Calculated properties

Compound	Symmetry	System	Functional	Remark	Result	measured
PoSbBr	P3m1, trigonal	Ta_Po, substitution level 1/9	HSE06+D3(BJ)	doubtful	calculated largest spacing between adjacent energy levels near the Fermi level 0.311 eV	-
magnesium aluminum oxide (MgAl₂O₄)	Cmcm, orthorhombic	S_O (next to 4 Al), S doping level: 2.5%	HSE	-	calculated largest spacing between adjacent energy levels near the Fermi level 6.208 eV; calculated gap between the highest occupied and lowest unoccupied levels 6.208 eV	-
Co₂Ge₃O₈	C2/m, monoclinic	Sn_Ge (site 2 of 2), substitution level 1/6	HSE	-	calculated largest spacing between adjacent energy levels near the Fermi level 3.418 eV; calculated gap between the highest occupied and lowest unoccupied levels 3.418 eV; net magnetic moment of the simulation cell (spin only) 12 Bohr magnetons; largest atomic spin magnetic moment 2.729 Bohr magnetons	-
cadmium iodide (CdI₃)	C2, monoclinic	-	HSE	-	calculated largest spacing between adjacent energy levels near the Fermi level 2.782 eV; calculated gap between the highest occupied and lowest unoccupied levels 2.782 eV	-
La3Y2LuO9	P3m1	-	r²SCAN	-	calculated largest spacing between adjacent energy levels near the Fermi level 4.086 eV; calculated gap between the highest occupied and lowest unoccupied levels 4.086 eV	-
CdPb₃S₂Te₂	Pm, monoclinic	Ag_Cd, substitution level 1/4	HSE	-	calculated largest spacing between adjacent energy levels near the Fermi level 0.713 eV; calculated gap between the highest occupied and lowest unoccupied levels 0.000 eV	-
actinium platinum iodide (AcPtI)	-	Br_I in a sheet, Br doping level: 5.56%	HSE	doubtful: the step to a band edge, which was taken from another method's bands, may not hold here	calculated largest spacing between adjacent energy levels near the Fermi level 1.022 eV; calculated gap between the highest occupied and lowest unoccupied levels 1.022 eV	-
monoclinic Ag₂CO₃	-	-	LDA	-	calculated largest spacing between adjacent energy levels near the Fermi level 0.419 eV; calculated gap between the highest occupied and lowest unoccupied levels 0.419 eV	optical gap = 2.36 eV (from a Tauc plot for an indirect gap, at an unstated temperature, by diffuse reflectance, on a powder)